Computed values

## Sr2CuO2Cl2 in I4/mmm
r2SCAN+rVV10 results
volume: 17 A^3/atom
experimental value: volume 17.63 Å³/atom (diffraction)

## AgHgSI in P2_12_12_1
r2SCAN+rVV10 results
volume: 29 A^3/atom
experimental value: AgHgSI (Pmma): volume 29.06 Å³/atom (diffraction)

## Ba6NiZnSn in Immm
r2SCAN results
volume: 42 A^3/atom

## RbNaF2 in P4/mmm
r2SCAN results
volume: 18 A^3/atom